Calculated properties

[DFT-LDA] TiP-type ZrAs (P6_3/mmc), at 2.5 GPa: DOS within ~0.2 eV of E_F = 0.287 states/eV per atom
[DFT-LDA] InCu4Au (F-43m): V/N = 13 Å^3/atom
[DFT-LDA] KVCl6 (R-3) (remark: without LO-TO splitting): highest Γ-point phonon frequency = 358 1/cm
[DFT (PBEsol)] ZrIn2F6 (C2/m), -2% uniaxial strain along [100]: total energy per atom referenced to zero strain = 0.667 meV atom⁻¹, uniaxial tensile stress (negative in compression) = -0.588 GPa
[r²SCAN+rVV10] HgCN2 (P2_1/c), +1.2% uniaxial strain along [001]: V/N = 15 Å^3/atom; vs lab value: unstrained HgCN2 (P21/c): volume 15.25 Å³/atom (diffraction)
[PET-MAD-S 1.6 (machine-learned potential)] SnZn2SiSb3P (P1): incompressibility = 54 GPa
[HSE06 hybrid DFT] OsCsF6 (R-3m): largest on-site spin moment = 1.727 μB
[N12] CuMn2Ge (P4/mmm): magnetic moment per atom = 1.2 Bohr magnetons per atom